Compound & Symmetry & System & experiment & Method & Remark & Result \\
\hline
Ti4SiC2Sb & P-6m2, #187 & - & - & WC & - & near-Fermi-level density of states (DOS, window half-width ≈ 0.2 eV) 0.520 states/eV per atom \\
Ca2AlTaO6 & Fm-3m & - & - & HSE06+BSE & - & E_B of the lowest-lying direct exciton 0.667 eV; n(589 nm) with excitonic effects 2.140 \\
Al2Si & P4/nmm & - & - & HSE12s & - & near-Fermi-level density of states (DOS, window half-width ≈ 0.2 eV) 0.356 states/eV per atom \\
MgHgZn2Te4 & I-42m & - & - & DFT-PBEsol & doubtful & mean electronic dielectric constant ε_∞ 9.103; polarization-averaged long-wavelength refractive index 3.017 \\
HfV4Zr & F-43m, #216 & same cell size and shape as ZrV4W & - & r2SCAN+rVV10 & doubtful: the average over energy may be far from the value at the Fermi level itself, and can even change the other way & near-Fermi-level density of states (DOS, window half-width ≈ 0.2 eV) 1.721 states/eV per atom \\
Rh5W3 & Amm2, #38 & pressure: 3 GPa & - & DFT-PBEsol & - & near-Fermi-level density of states (DOS, window half-width ≈ 0.2 eV) 0.779 states/eV per atom \\
Cd8S2Te3Se3 & P1, #1 & - & - & SevenNet-l3i5 (machine-learned potential) & - & G_Hill 12.81 GPa; Young's modulus E in the Hill approximation 34.87 GPa; highest Γ-point phonon frequency of the simulation cell 240.8 cm⁻¹; mixing energy relative to Cd4SSe3 and Cd4STe3 in the Pmn21 structure 6.067 meV/atom; Poisson's ratio (Voigt–Reuss–Hill average) 0.361; polycrystalline longitudinal elastic wave velocity v_l 3.344 km/s \\
Zn3MgCdS2Te3 & Cm, #8 & - & - & PET-OMAD-S+D3(BJ) (machine-learned potential) & - & G_Hill 20.30 GPa; Young's modulus E in the Hill approximation 54.37 GPa; highest Γ-point phonon frequency of the simulation cell 351.0 cm⁻¹; mixing energy relative to CdZn4S2Te3 and CdMg4S2Te3 in the Cm structure -25.00 meV/atom; Poisson's ratio (Voigt–Reuss–Hill average) 0.339; polycrystalline longitudinal elastic wave velocity v_l 4.033 km/s \\
Rh2AlSi2 & P-3m1 & - & - & DFT (r2SCAN) & - & ρ 6.683 g cm⁻³; average nearest-neighbor distance 2.396 Å; unit cell dimension a 4.109 Å; c-axis length 4.912 Å; mean Rh-site bond distance (CN = 8) 2.505 Å \\
GaAl3Y4O12 & P-1, #2 & - & - & HISS & - & mean atomic volume 10 Å³ per atom \\
ZnBaGe & P63/mmc, #194 & - & - & r2SCAN+SOC & - & near-Fermi-level density of states (DOS, window half-width ≈ 0.2 eV) 0.193 states/eV per atom \\
Ni2RuFeY4 & I4/mmm, #139 & (110) plane strained biaxially by -2.25% & - & DFT-PBEsol & - & mean atomic volume 18 Å³ per atom \\
V2Pd8NiRu & C2/m & +1.6% uniaxial strain along [010] & - & DFT (r2SCAN) & - & unit cell dimension a 8.932 Å; unit-cell parameter b 8.317 Å; c-axis length 4.638 Å; ρ 10.94 g cm⁻³; average nearest-neighbor distance 2.659 Å; minimum distance from Pd to its nearest neighbors 2.646 Å \\
FeInB2O6 & R-3, #148 & -2% [11-20] uniaxial strain & - & hybrid DFT (HSE06) & not the ground state & total magnetic moment per atom 0.5 μB/atom \\
Ta2Ru & P4/mmm & - & - & DFT (r2SCAN) & - & ρλ along the c-axis 26.55 10⁻¹⁶ Ω m²; relative energy vs. the I4/mmm polymorph 21.09 meV/atom \\
Mo2Nb & Cmmm, #65 & same cell size and shape as WMo2 & - & DFT (r2SCAN) & - & near-Fermi-level density of states (DOS, window half-width ≈ 0.2 eV) 0.487 states/eV per atom; free-carrier plasma energy averaged over all directions 8.116 eV; direction-averaged ρλ 6.924 10⁻¹⁶ Ω m² \\
CaO & - & +0.8% [110] uniaxial strain & - & rev-vdW-DF2 & - & energy relative to the unstrained structure 0.524 meV/atom; applied uniaxial stress (σ > 0 for tension) 1.496 GPa \\
GeSi4C5 & Imm2, #44 & - & - & hybrid DFT (HSE06) & doubtful & electron band mass 0.29 mₑ \\
Sn2CdIBr5 & Cm, #8 & - & - & hybrid DFT (HSE06) & - & calculated band gap 2.9 eV \\
GaP & P42/mnm, #136 & - & GaP (F-43m): volume = 20.24 Å³/atom (diffraction) & DFT (LDA) & - & mean atomic volume 21 Å³ per atom \\
HfScGe4 & Pm, #6 & - & - & DFT (r2SCAN) & - & near-Fermi-level density of states (DOS, window half-width ≈ 0.4 eV) 0.279 states/eV per atom \\
SnAg2BeTe4 & I-42m, #121 & - & - & hybrid DFT (HSE06) & - & mean atomic volume 30 Å³ per atom \\
HgAcO6I & P312, #149 & (0001) plane strained biaxially by +3% & - & DFT-PBEsol & without LO-TO splitting & top zone-centre optical mode 666 cm⁻¹ \\
Sb4Se4I3Cl & Cm, #8 & - & - & HSE06+D3(BJ) & - & calculated E_g (direct) 1.131 eV \\